r2SCAN gives a freestanding sheet of TiPtSe2Te2 a density of electronic states g(E) within roughly 0.4 eV on either side of the Fermi level of 0.362 states/eV per atom.
PBE+D3(BJ) gives a substitutional Br impurity at the Te site (Br_Te) (next to 3 Sb) in InSbTe3 in R3m, #160 (8.33% Br doping) a density of electronic states g(E) within roughly 0.4 eV on either side of the Fermi level of 0.285 states/eV per atom.
LDA predicts that a substitutional C impurity at the B site (C_B) in YB6 in Pm-3m, #221 (16.7% C doping) has a density of electronic states g(E) within roughly 0.4 eV on either side of the Fermi level of 0.232 states/eV per atom.
rev-vdW-DF2 predicts that a substitutional Zn impurity at the Si site (Zn_Si) in Ba3Al3SiGe2 in R32, #155 (1 of 4 replaced) has a density of electronic states g(E) within roughly 0.4 eV on either side of the Fermi level of 0.493 states/eV per atom.
PBE+D3(BJ) predicts that As substituting for S (next to 3 Ta) in TaWS2Se2 in P3m1 (1 in 8) (remark: doubtful: the average over energy may be far from the value at the Fermi level itself, and can even change the other way) has a density of electronic states g(E) within roughly 0.4 eV on either side of the Fermi level of 0.374 states/eV per atom.
PW91 predicts that Pd2SiGe in P21 (remark: doubtful: the average over energy may be far from the value at the Fermi level itself, and can even change the other way) has a density of electronic states g(E) within roughly 0.4 eV on either side of the Fermi level of 0.332 states/eV per atom.
r2SCAN gives a substitutional Cu impurity at the Li site (Cu_Li) in LiZn3 in P6_3/mmc, #194 (1 of 6 replaced) (remark: doubtful) a density of electronic states g(E) within roughly 0.4 eV on either side of the Fermi level of 0.206 states/eV per atom.
r2SCAN gives V4GaS8 in F-43m a density of electronic states g(E) within roughly 0.4 eV on either side of the Fermi level of 0.215 states/eV per atom, a spin polarization around the Fermi energy of -59.07 % and a maximum local spin moment of 1.297 μ_B. As measured, V4GaS8 (R3m) has an ordered moment of 0.3 μB (for V, the larger of two sites' moments, at 1.5 K, by neutron diffraction, on a powder).